formula	symmetry	theory	remark	result	measured
cubic chromium	Im-3m	optB88-vdW	-	calculated Eg 0.00 eV	band gap = 0 eV (bcc, a metal, no gap)
AlB2-type ZrB2	P6/mmm	HSE06	-	lattice parameter a 3.159 Å; cell parameter along the c axis 3.524 Å	a = 3.167 Å (AlB2 type)
orthorhombic europium manganite	Pnma	r2SCAN+D3	-	volume 11.2 Å3/atom	volume = 11.67 Å³/atom (diffraction)
CePO4	P21/c	BLYP	-	K0 97 GPa	bulk modulus = 121 GPa (polycrystal)
rutile nickel fluoride	P4_2/mnm	r2SCAN+U	-	calculated direct gap Eg^dir 4.77 eV	band gap = 9.0 eV
orthorhombic Gd1 Pt1	Pnma	PBE	-	lattice parameter a 7.155 Å; lattice constant b 4.547 Å; cell parameter along the c axis 5.640 Å	a = 7.088, b = 4.499, c = 5.591 Å (polycrystal, diffraction, on the paper's own axes)
Ba3MgNb2O9	P-3m1	r2SCAN+D3	-	lattice parameter a 5.765 Å; cell parameter along the c axis 7.076 Å	a = 5.77, c = 7.08 Å (hexagonal perovskite, ceramic, X-ray diffraction)
KI	Fm-3m	r2SCANh	without LO-TO splitting	ω_max(Γ) 100 cm^-1	KI (Fm-3m): highest zone-centre phonon = 101 cm⁻¹ (film, far-infrared transmission)
scheelite-type strontium molybdate	-	r2SCAN+D3	-	total (electronic + ionic) dielectric constant 9.2	static permittivity = 9.49 (ceramic, microwave frequency)
defect chalcopyrite zinc thiogallate	-	HSEsol	-	formation energy per atom -0.88 eV/atom	-
cubic silver antimonate	Fd-3m	r2SCAN+D4	-	formation energy per atom -1.19 eV/atom	-
B2 HfCo	Pm-3m	optB86b-vdW	-	formation energy per atom -0.40 eV/atom	formation enthalpy = -85.6 kJ/mol (298 K, direct synthesis calorimetry)
cubic zirconium tungstate	P2_13	rVV10	-	volume 18.3 Å3/atom	volume = 17.44 Å³/atom (diffraction)
triclinic K2Mn(SO4)2·2H2O	P-1	r2SCAN	-	energy of cohesion 4.18 eV/atom	-
tetragonal cobalt tantalate	P4_2/mnm	HSE06	-	calculated Eg 3.97 eV	optical gap = 3.22 eV (taking the gap as direct, at an unstated temperature, by diffuse reflectance, on a powder)
rock-salt barium oxide	-	r2SCAN+D4	-	calculated direct gap Eg^dir 2.35 eV	smallest direct gap = 3.98 eV (NaCl type, single crystal, 2 K, direct gap at X point)